With DFT-r2SCAN, we obtain for a sheet of Ge2SSe in P21/m (2 layers) (remark: doubtful) a directionally averaged hole effective mass (harmonic mean) of 0.306 m_e.

Calculations on a (0 1 0)-oriented surface of Al$_{2}$Se$_{3}$ in #9 (13.4 Å thick film) with PBE0@PBE yield a CBM depth below vacuum of 3.46 eV.

Calculations on a (10$\bar{1}$1)-oriented surface of lonsdaleite (C) in #194 (film thickness: 16.4 Å, termination: H) with DFT-r2SCAN yield an ionization potential (IP) of 2.97 eV.

With PBE+D3(BJ), we obtain for a substitutional bromine impurity at the sulfur site (site 1 of 3) in WMoS$_{3}$Te in #187 (substitution level 1/18) a unit-cell edge length a of 3.236 Å, a cell parameter along the c axis of 25.15 Å, an average distance from the dopant site to its 3 nearest neighbors of 2.643 Å and a volume change per atom of 0.867 %.

Calculations on a (1 0 0)-oriented surface of ordered In$_{0.4}$Ga$_{0.6}$As in #119 (4.1 Å thick film) with DFT-PBEsol yield a calculated E$_{g}$ (direct) of 1.150 eV. As measured, In0.4Ga0.6As (alloy, F-43m) has a band gap of 0.9 eV (polycrystal, direct, n-type, extrapolated to 0 K, optical absorption).

With DFT-PBE, we obtain for a (1 1 0)-oriented surface of HfTiGe$_{2}$Si$_{2}$ in #22 (8.7 Å thick film) a mean nearest-neighbour distance of 2.592 Å, a slab thickness d between the centres of the outermost atoms of 7.727 Å and a minimum interatomic distance of 2.543 Å.

With PET-OMat-S (machine-learned potential), we obtain for ilmenite-type LiNbO$_{3}$ an average volume per atom of 11.6 Å³ per atom. When LiNbO3 (R-3) is measured, the volume is 11.26 Å³/atom (diffraction).

Calculations on the (100) surface of BaH2 in Pnma (6.6 Å film) with vdW-DF-cx (remark: doubtful: it includes the strain energy of another functional's geometry) yield a specific surface energy of 0.57 J m⁻².

With DFT-PBE, we obtain for MnPd4Zn in P21/m (remark: not the ground state) a ΔE$_{f}$ of -0.34 eV/atom.

Calculations on La2LiAg3 in R-3m with DFT (LDA) yield an average DOS within approximately ±0.4 eV of the Fermi level of 1.025 states/eV per atom.

Calculations on a neutral arsenic self-interstitial in ordered InP$_{0.5}$As$_{0.5}$ in #115 (pure-element reservoirs, 32-atom supercell) with PET-OMat-S (machine-learned potential) yield a formation energy of 2.44 eV.

With HSE06@PBE, we obtain for GeSi$_{2}$ in #44 a calculated E$_{g}$ (direct) of 1.648 eV.

With DFT-r2SCAN, we obtain for a (10$\bar{1}$0)-oriented surface of cinnabar-type HgSe (6.2 Å thick film) a mean nearest-neighbour distance of 2.515 Å, a slab thickness d between the centres of the outermost atoms of 4.569 Å and a minimum interatomic distance of 2.493 Å.

With DFT-PBE, we obtain for a substitutional oxygen impurity at the fluorine site in CrF$_{2}$ in #14 (6.25% O doping, -1.2% biaxial strain in the (100) plane) a total spin magnetic moment of the cell of 31 μ_B and a largest atomic spin magnetic moment of 4.045 μ_B.

With HSEsol, we obtain for a (1 1 0)-oriented surface of zinc-blende CdSe (11.0 Å thick film) a calculated VBM–CBM gap of 2.00 eV. Measurements on bulk CdSe (zincblende, F-43m) find a band gap of 1.7 eV (300 K).

Calculations on a (0 1 0)-oriented surface of TaNbO$_{5}$ in #11 (9.6 Å thick film) with HSE06@PBE yield a calculated E$_{g}$ (direct) of 4.168 eV.

With MACE-MPA-0 (machine-learned potential), we obtain for YNbO$_{4}$ in #13 (remark: without LO-TO splitting) a highest Γ-point phonon frequency of 756 cm^-1. In experiments on YNbO4 (M fergusonite (monoclinic), C2/c), the highest zone-centre phonon is 815 cm⁻¹ (powder, Raman-active modes only, Raman spectroscopy).

With DFT-PBE, we obtain for LiGaSSe in #156 a unit-cell edge length a of 3.667 Å, a cell parameter along the c axis of 6.274 Å, a D$_{calc}$ of 4.266 g/cm³, a mean nearest-neighbour distance of 2.577 Å and a mean Li–neighbor distance (8 nearest neighbors) of 2.819 Å.

Calculations on a substitutional manganese impurity at the iridium site (next to 4 Co and 8 Ir) in CoIr in #129 (with 6.25% manganese) with DFT-PBE yield an average DOS within approximately ±0.4 eV of the Fermi level of 1.195 states/eV per atom, a spin polarisation near the Fermi level of -31.63 %, a total spin magnetic moment of the cell of 30.31 μ_B and a largest atomic spin magnetic moment of 3.145 μ_B.

Calculations on a (11-20) film of GeTe (thickness ≈ 13 Å, Cd substituted for the outermost Ge) with RPBE yield a calculated VBM–CBM gap of 0.50 eV.

With PBE+D3, we obtain for a sheet of TeI a CBM depth below vacuum of 4.57 eV.

With SevenNet-l3i5 (machine-learned potential), we obtain for a (11$\bar{2}$0)-oriented surface of In$_{2}$CO in #156 (5.6 Å thick film) a specific surface energy of 0.99 J m⁻².

With PBEsol+D3(BJ), we obtain for a sheet of ordered WS$_{1.5}$Se$_{0.5}$ in #12 (thickness of 2 layers) a CBM depth below vacuum of 4.22 eV.

With DFT-PBE, we obtain for a (11$\bar{2}$0)-oriented surface of CuPt-ordered In$_{0.5}$Ga$_{0.5}$P (6.1 Å thick film) a CBM depth below vacuum of 4.68 eV.

Calculations on a (110) film of CoAgAl2 (about 8 Å thick (on the ordered crystal's own axes), with Sn for the outermost Al) with DFT-PBEsol (remark: doubtful) yield an average DOS within approximately ±0.2 eV of the Fermi level of 0.478 states/eV per atom.

With DFT-PBEsol, we obtain for a (1 1 0)-oriented surface of Ni (6.2 Å thick film) a vacuum work function of 4.21 eV. Experimentally, the (110) surface of Ni (Fm-3m) has a work function of 5.04 eV (fcc, single crystal, (110) face, photoemission).

With optB88-vdW, we obtain for a sheet of AlSb in #166 (thickness of 2 layers) a cleavage energy E$_{cl}$ of 0.41 J m⁻².

With r2SCAN+rVV10, we obtain for a (1 0 0)-oriented surface of stishovite (SiO$_{2}$) (6.3 Å thick film) (remark: doubtful: it includes the strain energy of another functional's geometry) a specific surface energy of 1.67 J m⁻². When SiO2 (phase not stated) is measured, the mean surface energy is 0.2577 J/m² (powder, filler surface in air, sum of dispersion and polar components, gravimetric wetting measurement).

Calculations on a substitutional strontium impurity at the potassium site in KAgO$_{2}$ in #63 (with 12.5% strontium) with DFT-r2SCAN yield a unit-cell edge length a of 4.133 Å, a b of 12.01 Å, a cell parameter along the c axis of 5.945 Å, an average distance from the dopant site to its 6 nearest neighbors of 2.564 Å and a volume change per atom of -1.085 %.

With PET-MAD-S 1.6 (machine-learned potential), we obtain for a (1 0 0)-oriented surface of TiTaSiGe in #31 (3.5 Å thick film) a specific surface energy of 1.79 J m⁻².

With DFT-r2SCAN, we obtain for a substitutional chlorine impurity at the tellurium site in cinnabar-type HgTe (1-in-12 doping, with +2.25% equibiaxial strain parallel to (0001)) (remark: doubtful) a substitution energy E$_{sub}$ of -0.23 eV.

With DFT-PBEsol, we obtain for a neutral platinum-on-antimony antisite defect in MnPtSb in #216 (24-atom simulation cell) an average DOS within approximately ±0.4 eV of the Fermi level of 0.435 states/eV per atom, a spin polarisation near the Fermi level of 12.73 %, a total spin magnetic moment of the cell of 31.89 μ_B and a largest atomic spin magnetic moment of 3.797 μ_B.